Pb3Cu2GeAs6 [P1, No. 1] by HSE06 → volume per atom 26.0 A^3/atom
MgRbSb [P4/nmm, No. 129] by r2SCAN → volume per atom 34.1 A^3/atom
NaKPH [P3m1, No. 156] by r2SCAN → hole conductivity effective mass (directional harmonic mean) 1.070 m₀
L12 Fe3Pt by PBEsol → volume per atom 12.4 A^3/atom; vs experiment: volume = 12.97 Å³/atom (diffraction)
Zn3CdSe2Te2 [Cm, No. 8] by PET-MAD-S 1.6+D3(BJ) (machine-learned potential) → formation energy -0.67 eV atom⁻¹
CaSrB4C4 [I422, No. 97] by SG4 → m_e* 0.68 m₀
TiTa2C3 [I4/mmm, No. 139] by r2SCAN → electronic DOS in a window of about ±0.2 eV centered on the Fermi energy 0.303 states/eV per atom, modulus of rigidity (Hill average) 226.8 GPa, VRH-averaged elastic modulus E 547.8 GPa, elastic stiffness coefficient c11 608.1 GPa, elastic stiffness coefficient c12 205.1 GPa, elastic stiffness coefficient c13 138.2 GPa
Li3Cs2At5 [C2/m, No. 12], +3.6% biaxial strain in (100), no Poisson relaxation by PBEsol → strain-induced change in total energy 6.849 meV/atom, mean biaxial stress (tension positive) 0.693 GPa